Simulation summary

When the (11-20) surface of NaLiZnTe2 (P3m1) (8.8 Å film) is calculated with PET-MAD-S 1.6 (machine-learned potential), the surface energy per unit area is 0.32 J m-2. We ran DFT (PBEsol) on a (110)-oriented surface of CsCl-type CaHg (thickness t = 10.5 Å) and found that its work function is 3.27 eV. We ran DFT (PBEsol) on cadmium on the silicon site in SiN$_{2}$ (Pa$\bar{3}$) (on 1 of 16 sublattice sites) and found that its cell spin magnetic moment is 1.938 Bohr magnetons and its maximum spin magnetic moment on a single atom is 0.235 Bohr magnetons. We ran vdW-DF-cx on MnFeCo$_{3}$PtNi$_{2}$ (P2/m) and found that its magnetization M is 1.55 μB/atom. When manganese on the titanium site (12-fold site) in Ti$_{6}$Ga$_{2}$P (P$\bar{6}$2m) (on 1 of 18 sublattice sites) is calculated with MACE-MPA-0 (machine-learned potential), the substitutional energy is 0.43 eV. When a neutral Cs vacancy (11-fold site) in Cs3CdBr5 (I4/mcm) (36-atom cell, from the pure elements) is calculated with r2SCAN meta-GGA, the formation energy E$_{f}$ is 5.06 eV. When molybdenum on the tantalum site in TaNb$_{2}$W$_{5}$ (I4/mmm) (on 1 of 4 sublattice sites) is calculated with r²SCAN-L, the electronic density of states near the Fermi level (within about 0.4 eV) is 0.511 states/eV per atom. When Zn$_{3}$CdGe$_{4}$N$_{8}$ (P1) is calculated with HSE06 hybrid DFT, the computed E$_{gap}$ is 3.02 eV. We ran r2SCAN meta-GGA on Zr$_{4}$CoAg (P4/mcc) and found that its unit-cell edge length a is 6.619 Å and its cell parameter along the c axis is 5.445 Å. When LuSc$_{3}$H$_{4}$O$_{4}$Se$_{4}$ (Cm) is calculated with MACE-MPA-0+D3(BJ) (machine-learned potential), the formation energy is -2.04 eV/atom. When N substituting for S (next to 1 Mo and 2 Nb) in NbMo2ReS8 (Pmm2) (1 in 16) is calculated with HSE06+D3(BJ), the substitutional energy is 1.96 eV. When a (11$\bar{2}$0)-oriented surface of cadmium metastannate (R3c) (thickness t = 5.5 Å) is calculated with DFT (PBEsol), the computed E$_{gap}$ is 0.99 eV. Measurements on bulk CdSnO3 (Pnma) find a band gap of 3.0 eV (powder). When Ca$_{3}$SnGe$_{5}$P$_{6}$ (Cm) is calculated with HSE06 hybrid DFT, the electronic density of states near the Fermi level (within about 0.4 eV) is 0.073 states/eV per atom. When the (100) surface of BaAuAl2Ge (I4mm) (11.1 Å film) is calculated with r2SCAN meta-GGA, the surface energy per unit area is 0.85 J m-2. We ran r2SCAN meta-GGA on neutral interstitial oxygen in LaCu$_{7}$O$_{12}$ (Im$\bar{3}$) (40 atoms per supercell) and found that its maximum host-atom displacement Δr$_{max}$ is 0.501 Å. When lanthanum on the plutonium site in PuNi$_{2}$Si$_{2}$ (I4/mmm) (on 1 of 8 sublattice sites) is calculated with DFT (PBEsol), the unit-cell edge length a is 3.904 Å, the cell parameter along the c axis is 9.654 Å, the avg. dopant–NN distance (16 neighbors) is 3.086 Å and the volumetric strain based on volume per atom is 1.223 %. We ran TASK on scandium on the cadmium site in cadmium cyanamide (R$\bar{3}$m) (on 1 of 13 sublattice sites) and found that its computed largest energy gap near the Fermi level is 3.473 eV and its computed occupied-unoccupied gap is 0.000 eV. We ran HSE06 hybrid DFT on a (001)-oriented surface of SrCaAg (C2/m) (thickness t = 14.5 Å) (remark: doubtful: it includes the strain energy of another functional's geometry) and found that its surface energy per unit area is 0.53 J m-2. When Ru$_{2}$IrCo (P$\bar{6}$m2) is calculated with r2SCAN meta-GGA, the computed E$_{gap}$ is 0.00 eV. When an ultrathin sheet of HfZrSe$_{3}$Te (C2/m) (3 monolayers) is calculated with HSE06+D3, the ionisation energy is 5.58 eV. We ran HSE06 hybrid DFT on calcium on the silver site in AgCu$_{2}$PS$_{4}$ (Pmn2$_{1}$) (on 1 of 4 sublattice sites) and found that its computed largest energy gap near the Fermi level is 1.241 eV and its computed occupied-unoccupied gap is 0.000 eV. We ran DFT (PBEsol) on Ca$_{6}$Ag$_{5}$PdAl$_{9}$ (P1) (large pair separation) and found that its electronic density of states near the Fermi level (within about 0.4 eV) is 0.475 states/eV per atom and its pair interaction energy (negative = attractive) is -0.029 eV. We ran HSE06 hybrid DFT on Zr$_{8}$N$_{7}$ (C2/m) and found that its electronic density of states near the Fermi level (within about 0.4 eV) is 0.270 states/eV per atom. We ran DFT (PBEsol) on a neutral Cd vacancy (site 1 of 7) in Cd7S2Te5 (R3m) (42-atom cell, from the pure elements) and found that its formation energy E$_{f}$ is 2.50 eV. When a neutral vacant silicon site in Sr$_{5}$Si$_{2}$As (I4/mcm) (32 atoms per supercell, pure elements as reference) is calculated with HSE06 hybrid DFT (remark: doubtful: it includes the strain energy of another functional's geometry), the formation energy E$_{f}$ is 2.17 eV. When a (110)-oriented surface of Mn$_{4}$FeNi$_{5}$ (C2/m) (thickness t = 7.7 Å) is calculated with DFT-LDA, the magnetization M is 2.07 μB/atom. When the (100) surface of CePdAl3 (I4mm) (4.3 Å film) is calculated with r²SCAN+D3(BJ), the work function is 4.21 eV. When a neutral Ba vacancy in Ba2RuH6 (Fm-3m) (36-atom cell) is calculated with r2SCAN meta-GGA, the computed largest energy gap near the Fermi level is 1.913 eV and the computed occupied-unoccupied gap is 0.000 eV. We ran DFT (PBEsol) on a neutral vacant palladium site (4-fold site) in Sr$_{2}$PtPd$_{3}$Si$_{4}$ (C222) (30 atoms per supercell, pure elements as reference) and found that its formation energy E$_{f}$ is 1.96 eV. When Zr$_{2}$Sn (P4/nmm) is calculated with MACE-MPA-0 (machine-learned potential), the formation energy is -0.45 eV/atom. When Pd$_{4}$Ni$_{2}$Ge$_{2}$Si (Amm2) is calculated with r2SCAN meta-GGA, the electronic density of states near the Fermi level (within about 0.4 eV) is 0.268 states/eV per atom. We ran r2SCAN meta-GGA on palladium on the nickel site (site 1 of 2) in PtNi$_{2}$Cu$_{3}$Al$_{6}$ (P4mm) (on 1 of 8 sublattice sites) and found that its substitutional energy is -0.32 eV.